1. Ge3As4 in P63: r²SCAN total-energy difference E − E_P63/m -33.67 meV atom⁻¹
2. β-Nb2N in P-31m: LDA (remark: doubtful: the k-mesh, or the interpolation on it, may be too coarse) mean density of states in a window of roughly ±0.2 eV centred on E_F 0.386 states/eV per atom
3. Zn2STe in R3m: GGA-PBE elastic stiffness constant C33 103.6 GPa, elastic stiffness constant C44 22.11 GPa, VRH Poisson's ratio 0.291, polycrystalline P-wave velocity 4.232 km s⁻¹, isotropic aggregate V_S 2.297 km s⁻¹, Debye temperature (elastic) 261.2 K
4. body-centered cubic Ba: GGA-PBEsol volume per atom 58 A^3/atom; vs expt.: volume 62.50 Å³/atom (5 K, diffraction)
5. Bi2Au3Pd2Si3 in P2/m: GGA-PBEsol crystallographic density D_x 11.27 g/cm3, mean nearest-neighbor separation 2.557 Å, unit-cell parameter a 5.792 Å, cell length b 3.742 Å, c lattice constant 9.337 Å, β angle of the conventional unit cell 108.0 °
6. Ni2Pt3CoSi3 in P3m1: r²SCAN total magnetic moment per atom 0.2 μ_B/atom
7. gamma-InSe in R3m, -3% uniaxial strain along [0001], other dimensions held: LDA lowest ω_opt(Γ) (< 0 if imaginary) 40.53 1/cm
8. B3As3N8 in Pm: PET-OMat-S+D3(BJ) (machine-learned potential) volume per atom 10 A^3/atom
9. PtLiF6 in R-3, +1% uniaxial strain along [0001]: AM05 volume per atom 12 A^3/atom
10. NbGaBa2O6 in Pmm2: PET-OMAD-S (machine-learned potential) (remark: doubtful) Hill shear modulus 93.69 GPa, Young's modulus (Voigt–Reuss–Hill average) 232.6 GPa, VRH Poisson's ratio 0.241, polycrystalline P-wave velocity 6.383 km s⁻¹, isotropic aggregate V_S 3.728 km s⁻¹, Debye temperature (elastic) 521.7 K
11. Ni6PtFe in P4/mmm, +1% biaxial strain in the (110) plane: SevenNet-l3i5 (machine-learned potential) energy relative to the unstrained structure 2.574 meV atom⁻¹, mean in-plane stress σ_∥ (positive = tensile) 3.592 GPa
12. VTi2HfSi4 in Pmm2: GGA-PBEsol heat of formation -0.5 eV/atom
13. Sn2PbSi5 in Cmm2, -2% biaxial strain in the (001) plane: GFN1-xTB (tight binding) (remark: doubtful: it relaxed to a cell whose proportions differ from the given one's by over 8%) volume per atom 25 A^3/atom
14. ZnCd5S5Se in P31m: GGA-PBEsol Debye temperature (elastic) 226.1 K
15. rock-salt LiCl in Fm-3m: LDA B_0 39 GPa; vs expt.: bulk modulus 29.8 GPa (rocksalt, 298 K, isothermal, from compiled compressibilities)
16. Cd2SSe in P-4m2, on the lattice of Hg2SSe: revPBE electron effective mass 0.08 m_e
17. TiAl2 in Cmmm, +0.75% uniaxial strain along [001]: PET-OMat-S (machine-learned potential) volume per atom 16 A^3/atom; vs expt.: unstrained TiAl2 (Cmmm): volume 16.09 Å³/atom (diffraction)
18. B2AlP2As in P3m1: GGA-PBE heat of formation -0.2 eV/atom
19. TlAuNBi in R3m, at 3 GPa: GGA-PBEsol volume per atom 22 A^3/atom
20. Mo2W3 in Fmmm, -3% biaxial strain in the (001) plane: EAM (force field) energy relative to the unstrained structure 51.06 meV atom⁻¹, mean in-plane stress σ_∥ (positive = tensile) -18.20 GPa
21. CuZnRb2Cl6 in P-3m1: SevenNet-l3i5 (machine-learned potential) heat of formation -1.3 eV/atom
22. Sn2Ag3Ni3 in Pm, +2% biaxial strain in the (001) plane: GGA-PBEsol volume per atom 16 A^3/atom
23. Cr2SbP2 in P6_3/mmc: rev-vdW-DF2 volume per atom 15 A^3/atom
24. InPdAu2 in P4/mmm: LDA lowest ω_opt(Γ) (< 0 if imaginary) 81.53 1/cm